DFT results

Pd2AuMg (P42/mmc) was studied in DFT (PBEsol), where its formation energy per atom equals -0.46 eV atom⁻¹.
Within DFT-LDA, 1T-HfTe2 (P-3m1) is found to have a volume per atom of 27.4 Å³/atom.
Ta5Mn4Ni (P4/mmm) (+3% biaxial (001) strain at constant perpendicular cell length) was studied in DFT (PBEsol), where its average DOS within approximately ±0.2 eV of the Fermi level equals 0.648 states/eV per atom, its strain energy equals 41.73 meV atom⁻¹ and its half-trace of the in-plane stress tensor (compression negative) equals 14.91 GPa.
Cd5HgO6 (C2/m) (+1.6% biaxial strain in the (001) plane) was studied in SevenNet-0 (machine-learned potential), where its volume per atom equals 14.1 Å³/atom.
Ru2AgCu3 (Amm2) (under uniaxial strain of +3% in the [001] direction) was studied in HISS, where its average DOS within approximately ±0.2 eV of the Fermi level equals 0.491 states/eV per atom, its strain energy equals 5.264 meV atom⁻¹ and its uniaxial stress (+ tensile, − compressive) equals 3.958 GPa.
Sr2Zn4Ga3Sn (P-4m2) (P = 6 GPa) was studied in hybrid DFT (HSE06), where its calculated energy band gap equals 0.00 eV.
Within DFT (PBEsol), ScAgHfS4 (Imma) (under uniaxial strain of -1% in the [010] direction) is found to have a strain energy of 0.441 meV atom⁻¹ and a uniaxial stress (+ tensile, − compressive) of -0.646 GPa.
Within hybrid DFT (HSE06), Ir2In5 (C2/c) is found to have an average DOS within approximately ±0.4 eV of the Fermi level of 0.212 states/eV per atom.
Within r²SCAN+D3(BJ), SnPtS2Te2 (P2/m) is found to have a formation energy per atom of -0.42 eV atom⁻¹.
Within DFT (r2SCAN), YScZn6 (P4/mmm) is found to have a volume per atom of 17.7 Å³/atom.
Within hybrid DFT (HSE06), MgZrAg (P4/nmm) is found to have a volume per atom of 20.7 Å³/atom.
Pb7S5Se2 (C2/m) (biaxially strained by +1.5% in the (001) plane) was studied in hybrid DFT (HSE06), where its calculated lowest direct bandgap equals 0.877 eV, its strain energy equals 3.583 meV atom⁻¹ and its half-trace of the in-plane stress tensor (compression negative) equals 1.377 GPa.
Within DFT-LDA, Fe3Ge (Fm-3m) (spins ferromagnetic) is found to have a total magnetic moment per atom of 1.28 Bohr magnetons per atom. Measurements on Fe3Ge (Fm-3m) find a saturation moment per atom of 1.323 μB (saturation magnetisation).
Within PBEsol+D3(BJ), InAl2C (P6_3/mmc) (P = 6 GPa) is found to have an average DOS within approximately ±0.2 eV of the Fermi level of 0.134 states/eV per atom.
Au2GeSe3 (Cmc2_1) (biaxially strained by -1.5% in the (100) plane) was studied in HSE06+D3(BJ), where its calculated lowest direct bandgap equals 1.855 eV.
Within DFT (PBEsol), P3Se2S2 (C2/m) is found to have a formation energy per atom of 0.10 eV atom⁻¹.